Compound  Space group  Theory  Volume [Å³/atom]  lab value
Cd3SSe2  Imm2  Stillinger-Weber (force field)  26.7  -
double perovskite Ba₂ZnMoO₆  -  SevenNet-0 (machine-learned potential)  13.9  -
BN  F-43m  PET-MAD-S 1.6 (machine-learned potential)  5.9  volume = 5.91 Å³/atom (diffraction)
Zr2N2ClBr  R3m  PBE+D3(BJ)  17.9  -
ordered Si₀.₃₇₅Ge₀.₆₂₅  P-43m, no. 215  PET-OMat-S (machine-learned potential)  22.4  -
VFe  Pm-3m, no. 221  DFT-PBE  11.9  volume = 12.32 Å³/atom (diffraction)
Co₃NiAl₄  Im-3m, no. 229  DFT-PBEsol  11.4  -
CaBe₂As₂  P-3m1, no. 164  PET-OMat-S+D3(BJ) (machine-learned potential)  17.1  -
Si₅Ge₂C  P-42m, no. 111  r2SCAN+rVV10  17.7  -
CsTlClBr  P4mm, no. 99  PET-OMAD-S (machine-learned potential)  39.2  -
Hg2Zn3S3Se2  Cm  DFT-PBE  24.2  -
InScO₃  C2/m, no. 12  DFT-PBE  13.1  -